Within LAK, Ti4IrCu3 (P4mm) (remark: doubtful: it includes the strain energy of another functional's geometry) is found to have a ΔH_f of -0.3 eV atom⁻¹. EuGe2-type BaSi2 (-2.4% strain along the [11-20] axis, no transverse cell relaxation) was studied in r2SCAN, where its DOS near E_F (about ±0.2 eV) equals 0.290 states/eV per atom, its average band velocity magnitude at E_F equals 5.792 10⁵ m/s, its free-carrier plasma energy averaged over all directions equals 3.510 eV, its direction-averaged ρλ equals 27.23 10⁻¹⁶ Ω m², its energy relative to the unstrained structure equals 5.782 meV/atom and its uniaxial stress (+ tensile, − compressive) equals -3.192 GPa. Within MN15, ordered Cu2ZrSe1.5S1.5 (Cm, no. 8) is found to have a calculated min. direct gap of 2.999 eV. ordered Hf0.5Zr0.5SeTe (P-3m1, no. 164) (under biaxial strain of -1% in the (0001) plane) was studied in HSE06+D3(BJ), where its DOS near E_F (about ±0.2 eV) equals 0.186 states/eV per atom, its energy relative to the unstrained structure equals 1.982 meV/atom and its avg. in-plane stress (+ = tension) equals -1.326 GPa. Ca1 Mg5 Se6 (C2/m, no. 12) (under biaxial strain of -1% in the (100) plane) was studied in HSE06, where its calculated energy band gap equals 3.0 eV. Within PBEsol+DMFT, Mg2 O3 V1 (C2/m, no. 12) is found to have a largest paramagnetic-state d-shell local moment at long times of 2.870 μB and a largest instantaneous d-shell magnetic moment of 2.954 μB. C3 Ge1 Si4 (P-43m, no. 215) was studied in AM05, where its calculated energy band gap equals 0.0 eV. Within HSE06, Cu1 La1 Pd1 Zn1 (R3m, no. 160) (under biaxial strain of -1.2% in the (11-20) plane) (remark: without LO-TO splitting) is found to have a top zone-centre optical mode of 193 cm^-1. Cs3KH4O4 (P1) was studied in HSE12s, where its calculated energy band gap equals 5.5 eV. Within rVV10, hexagonal BN ([1-100]–[0001] shear strain: +1.5%) is found to have a calculated energy band gap of 4.1 eV. In experiments on unstrained BN (hexagonal, P63/mmc), the band gap is 6.4 eV (approximate). Within PET-OMat-S (machine-learned potential), Al2 As2 B1 P1 (Immm, no. 71) (remark: without LO-TO splitting) is found to have a top zone-centre optical mode of 337 cm^-1. SrMg2Ti2O7 (Imm2) (at 8 GPa) was studied in DD-r2SCANH+SOC, where its calculated min. direct gap equals 5.064 eV. α-Sn (Fd-3m, no. 227) (under biaxial strain of +2% in the (111) plane) was studied in PET-MAD-S 1.6 (machine-learned potential), where its atomic volume equals 37 Å³/atom. When unstrained Sn (Fd-3m) is measured, the volume is 34.19 Å³/atom (diffraction). ordered AsSeI0.5Br0.5 (Pm, no. 6) was studied in MACE-MPA-0+D3(BJ) (machine-learned potential), where its highest phonon frequency at q = 0 for the cell used in the calculation equals 249.3 cm^-1 and its energy of mixing ΔE_mix (reference states: AsSeBr and AsSeI, both in space group P21/m) equals 1.576 meV/atom. Within PBEsol, Al3 Au4 Ti1 (P4/mmm, no. 123) is found to have a ΔH_f of -0.4 eV atom⁻¹. Within GW (G₀W₀@r2SCAN), Be1 Cd2 Te3 (P3m1, no. 156) (under biaxial strain of -1.2% in the (0001) plane) is found to have a calculated min. direct gap of 2.027 eV. Ga2Al3P3N2 (R3m) was studied in HSE06, where its calculated energy band gap equals 0.3 eV. Hf1 Ir1 Nb1 Ta1 (F-43m, no. 216) was studied in HSE06, where its atomic volume equals 17 Å³/atom. Within HSE06, Si4 Ti3 W3 (Amm2, no. 38) is found to have a calculated energy band gap of 0.0 eV. Within r2SCAN, As1 In2 N1 (P4/mmm, no. 123) (at p = 6 GPa) is found to have an a-axis length of 3.657 angstrom, a c-axis lattice parameter of 5.139 angstrom, a volumetric mass density of 7.698 g cm⁻³, a mean nearest-neighbour (NN) spacing of 2.569 angstrom, a minimum distance from In to its nearest neighbors of 2.569 angstrom and a distance from indium to the furthest atom in its first coordination sphere of 2.586 angstrom. Ba1 N3 V1 (Cmcm, no. 63) was studied in N12, where its atomic volume equals 15 Å³/atom. Pb5 Sr1 Te6 (C2/m, no. 12) (same cell size and shape as SrCa5Te6) was studied in B1WC, where its calculated min. direct gap equals 1.542 eV. Ge1 Ru3 Si3 Zr2 (Amm2, no. 38) was studied in PBEsol, where its atomic volume equals 15 Å³/atom. In3GaSe4 (R3m) was studied in HSE06+D3(BJ), where its calculated energy band gap equals 1.1 eV.